When RhIr$_{2}$Ga$_{3}$ intermetallic (P4/mmm, No. 123) is calculated with r²SCAN, the bulk modulus B$_{0}$ is 234 GPa.
When LiAgZn2F8 (Cmmm) is calculated with r²SCAN, the volume is 12 A^3/atom.
We ran r2SCAN+rVV10 on C$_{4}$H$_{4}$BrCsN$_{2}$O$_{3}$ (P2$_{1}$/c, No. 14) and found that its elastic shear modulus is 8.1 GPa, its tensile modulus is 20.7 GPa, its Poisson ratio (ν) is 0.27, its volumetric mass density is 2.76 g cm⁻³, its bulk modulus (K) is 13.2 GPa and its universal elastic anisotropy (A$_{U}$) is 1.2.
When Cs2PdAs2 (Cmcm) is calculated with r2SCAN+rVV10, the d$_{NN}$(As–As) is 2.40 Å, the Pd–As nearest-neighbor distance is 2.51 Å, the Cs–Pd nearest-neighbor distance is 3.49 Å and the Cs–As nearest-neighbor distance is 3.65 Å.
When ScPd5Zn4 (P4/mmm) is calculated with r²SCAN, the Sc 3d projected DOS at the Fermi level (states/eV per Sc atom) is 0.46, the Pd 4d projected DOS at the Fermi level (states/eV per Pd atom) is 0.14 and the Zn 3d projected DOS at the Fermi level (states/eV per Zn atom) is 0.006.
We ran r2SCAN+rVV10 shifted to the HSE06 gap on C$_{5}$H$_{12}$N$_{2}$O$_{3}$ (P2/c, No. 13) and found that its zero-frequency electronic refractive index is 1.56, its ε$_{inf}$ is 2.44, its real part of the complex refractive index at 589 nm is 1.57, its Δn(λ → ∞) is 0.069, its birefringence Δn at 589 nm is 0.073 and its Abbe number is 65.
When Mg$_{3}$ZnIn$_{2}$ intermetallic (Ibam, No. 72) is calculated with r²SCAN, the hyperbolic window width is 0.00 eV and the interband ε$_{2}$ averaged over 800–2500 nm is 36.
When K$_{4}$HI$_{2}$Cl (P2/m, No. 10) is calculated with r2SCAN+rVV10, the number of 3p electrons per chlorine atom in filled states is 5.8 and the centre of gravity of the occupied Cl 3p states with respect to the top of the valence band is -2.57 eV.
We ran r²SCAN on Sr4Mg3Ag2 (C2/m) and found that its reflectivity (450 nm) is 63 %, its reflectivity (550 nm) is 71 %, its reflectivity (633 nm) is 72 % and its reflectivity (650 nm) is 73 %.
We ran r2SCAN shifted to the HSE06 gap on the magnesium cadmium phosphide MgCd$_{2}$P$_{2}$ (P$\bar{3}$m1, No. 164) and found that its ordinary-ray index of refraction at a wavelength of 589 nm is 4.24 and its index of refraction along c at a wavelength of 589 nm is 4.56.
We ran r2SCAN+rVV10 on gibbsite AlO$_{3}$H$_{3}$ (P2$_{1}$/c, No. 14) and found that its mean atoms-in-molecules (AIM) basin volume for Al is 3.2 Å³, its mean atoms-in-molecules (AIM) basin volume for O is 14.3 Å³ and its mean atoms-in-molecules (AIM) basin volume for H is 1.9 Å³.
When C$_{7}$H$_{6}$CuN$_{5}$ (P2$_{1}$, No. 4) is calculated with r2SCAN+rVV10, the elastic shear modulus is 5.9 GPa, the tensile modulus is 16.3 GPa, the Poisson ratio (ν) is 0.38, the volumetric mass density is 1.93 g cm⁻³, the bulk modulus (K) is 16.8 GPa and the universal elastic anisotropy (A$_{U}$) is 13.
We ran r²SCAN on ScCoRu intermetallic (Imma, No. 74) and found that its bulk modulus B$_{0}$ is 158 GPa.
When La$_{12}$Co$_{6}$Ag intermetallic (Im$\bar{3}$, No. 204) is calculated with r2SCAN + spin-orbit coupling, the MCA constant is 0.13 MJ/m³ and the magnetocrystalline anisotropy (MCA) is 0.070 meV per magnetic atom.
We ran r²SCAN on the niobium iron phosphide Nb$_{4}$FeP (P4/mcc, No. 124) and found that its intraband plasma frequency is 2.47 eV, its root mean square (RMS) electron velocity on the Fermi surface is 2.15 ×10⁵ m/s, its resistivity–mean free path product (ρλ) is 19.3 ×10⁻¹⁶ Ω m², its lowest plasma frequency ω$_{p}$ is 2.21 eV, its maximum Drude plasma frequency is 2.93 eV and its resistivity–mean free path product along the best axis is 14.7 ×10⁻¹⁶ Ω m².
We ran r2SCAN+rVV10 on C10H16Cu3N10Zn (P-1) and found that its elastic shear modulus is 8.3 GPa, its tensile modulus is 22.0 GPa, its Poisson ratio (ν) is 0.33, its volumetric mass density is 2.15 g cm⁻³, its bulk modulus (K) is 18.1 GPa and its universal elastic anisotropy (A$_{U}$) is 1.5.
We ran r2SCAN+rVV10 shifted to the HSE06 gap on the lithium holmium yttrium telluride Li$_{3}$Ho$_{2}$YTe$_{6}$ (C2/m, No. 12) (remark: 4f levels left out) and found that its calculated blueshift of the absorption onset from the bandgap is 1.26 eV, its direct absorption edge (α = 10 μm⁻¹) is 2.93 eV, its direct absorption coefficient at 589 nm is 0.00 per μm and its limiting efficiency of a 0.5-micrometre-thick solar cell based on the direct absorption spectrum is 3.3 %.
When TaRhCuGa intermetallic (F$\bar{4}$3m, No. 216) is calculated with r²SCAN, the number of 4s electrons per gallium atom in filled states is 1.1, the centre of gravity of the occupied Ga 4s states with respect to the top of the valence band is -7.68 eV, the number of 4p electrons per gallium atom in filled states is 2.6 and the centre of gravity of the occupied Ga 4p states with respect to the top of the valence band is -3.72 eV.
When the lanthanum cerium palladium silicide LaCe$_{2}$Pd$_{4}$Si$_{4}$ (Immm, No. 71) is calculated with r²SCAN, the E$_{f}$ is -1.0 eV/atom.
When hexagonal Li3Sb (P63/mmc) is calculated with HSE, the calculated minimum vertical gap between the valence and conduction bands is 2.43 eV, the calculated SOC-corrected band gap is 0.73 eV and the calculated smallest same-k valence-to-conduction gap with SOC is 2.22 eV. In experiments on Li3Sb (P63/mmc), the band gap is 1.0 eV (hexagonal, n-type). In experiments on Li3Sb (Fm-3m), the smallest direct gap is 3.1 eV (film, optical).
We ran r²SCAN on Cu$_{2}$CaGeSi (I4mm, No. 107) and found that its elastic stiffness constant C$_{11}$ is 179 GPa, its elastic stiffness constant C$_{12}$ is 28.0 GPa, its elastic stiffness constant C$_{13}$ is 66.2 GPa, its elastic stiffness constant C$_{33}$ is 172 GPa, its elastic stiffness constant C$_{44}$ is 56.2 GPa and its elastic stiffness constant C$_{66}$ is 39.9 GPa.
When the nickel gold oxide NiAuO$_{2}$ (R$\bar{3}$m, No. 166) is calculated with r2SCAN+U, the d(log moment)/d(log volume) is 1.05 and the bulk modulus (K) is 157 GPa.
When the potassium copper telluride KCuTe (P6$_{3}$/mmc, No. 194) is calculated with r2SCAN + spin-orbit coupling, the valence-band spin splitting is 0.00 meV, the spin-splitting parameter α of the valence band is 0.00 eV Å, the magnitude of the conduction-band spin splitting is 0.00 meV and the spin-splitting strength α in the conduction band is 0.00 eV Å.
We ran r2SCAN+U shifted to the HSE06 gap on TaMoO4 (I41md) and found that its zero-frequency electronic refractive index is 2.82, its ε$_{inf}$ is 7.94, its real part of the complex refractive index at 589 nm is 3.05, its Δn(λ → ∞) is 0.427, its birefringence Δn at 589 nm is 1.519 and its direct absorption edge (α = 1 μm⁻¹) is 1.31 eV.